First-principles data

1. rock-salt TiN (Fm-3m), +1.5% biaxial strain in the (001) plane, other dimensions held: GFN1-xTB (tight binding) E_strained − E_unstrained 7.666 meV/atom, mean in-plane stress σ_∥ (positive = tensile) 7.444 GPa
2. Nb3WO8 (C2/m): PET-OMat-S (machine-learned potential) G_H 88.27 GPa, Hill-averaged Young's modulus 233.4 GPa, polycrystalline Poisson's ratio ν (Hill average) 0.322, polycrystalline longitudinal elastic wave velocity v_l 7.132 km/s, transverse wave speed c_T in a polycrystalline solid 3.655 km/s, Debye temperature from elastic wave velocities 527.1 K
3. Al2TeSe (R3m): PBE0 calculated energy band gap 2.10 eV
4. HfZrO4 (P21/m), -1% biaxial strain in the (010) plane: DFT-PBE (remark: doubtful: the differences between the cells may be largely numerical noise or rounding) electron effective mass m* 0.86 mₑ
5. WMo3S8 (Pm): PBE+D3(BJ) crystallographic density D_x 5.759 g cm⁻³, ⟨d_NN⟩ 2.407 Å, a 5.686 Å, unit-cell parameter b 3.181 Å, c lattice constant 11.68 Å, angle β between the conventional lattice vectors a and c 96.15 °
6. Pb2RuGeO6 (I4/m): DFT-PBEsol volume per atom 11.8 Å^3/atom
7. Cd3ZnS4 (P3m1), under biaxial strain of -1.2% in the (0001) plane: Stillinger-Weber (force field) volume per atom 23.0 Å^3/atom
8. AgGaV2O6 (P4/mmm): DFT-PBE (remark: doubtful: it includes the strain energy of another functional's geometry) E_f -1.65 eV per atom
9. GeSi2N4 (Imma), (001) biaxial strain, ε_∥ = +1.6%, ε_⊥ = 0: optB86b-vdW calculated energy band gap 1.75 eV
10. PbFe2SnO6 (P4/mmm): DFT-PBE (remark: doubtful) electron spin polarization in an energy window around E_F 9.42 %
11. Gd2CoSi3 (P6/mmm): PBE+U volume per atom 18.9 Å^3/atom
12. Sc2GaAlO6 (Cm), -3% uniaxial strain along [010]: hybrid DFT (HSE06) calculated E_g^dir 4.639 eV
13. Y6TaNbO14 (C2/m): DFT-PBE volume per atom 13.4 Å^3/atom
14. face-centered cubic cesium: DFT-PBEsol volume per atom 109.6 Å^3/atom; vs experiment: Cs (Im-3m): volume 110.45 Å³/atom (5 K, diffraction)
15. Al2PAs (P3m1): DFT (r2SCAN) total (electronic + ionic) dielectric constant 9.9
16. Hg4SeTe3 (P-4m2): DFT-PBE E_f -0.17 eV per atom
17. Cd4Bi6ICl (C2): DFT-PBE (remark: doubtful: the gap is so narrow that the bands may be inverted) hole effective mass m_h* harmonically averaged over directions 0.253 mₑ
18. Pd7Al2Ga2 (P-6m2): LAK D(E) averaged from about 0.4 eV below to about 0.4 eV above E_F 0.360 states/eV per atom
19. AlCu (P-6m2), uniaxial strain ∥ [1-100]: +2%, transverse dimensions constant: EAM (force field) (remark: without LO-TO splitting) maximum zone-center phonon frequency (no LO-TO splitting) 302 cm⁻¹
20. W2Mo2S3Se5 (P3m1): PBE+D3(BJ) a 3.230 Å, c lattice constant 25.04 Å, crystallographic density D_x 7.712 g cm⁻³, ⟨d_NN⟩ 2.470 Å, d_min(W–first shell) 2.416 Å, maximum distance from W to its first-shell neighbors 2.534 Å
21. 4H-silver (P63/mmc), [0001], [11-20] shear strain component = +4.5%: EAM (force field) E_strained − E_unstrained 2.509 meV/atom, shear stress τ 1.025 GPa
22. Zn2SnGeO6 (R3): PBE+D3 electron effective mass m* 0.19 mₑ
23. MgZn3O4 (Pmm2), +1.5% biaxial strain in the (001) plane: GW (G0W0 from PBEsol) calculated E_g^dir 2.344 eV; vs experiment: MgZn3O4 (alloy, P63mc): band gap 3.83 eV (film, optical absorption)
24. Ba2SnTiO6 (P4mm), [001], [100] shear strain component = +1.5%: GLLB-SC electron effective mass m* 0.54 mₑ